With DFT-r2SCAN, we obtain for Ba2N (R-3m) a cell volume per atom of 35.6 Å^3/atom. When Ba2N (R-3m) is measured, the volume is 35.03 Å³/atom (293 K, diffraction).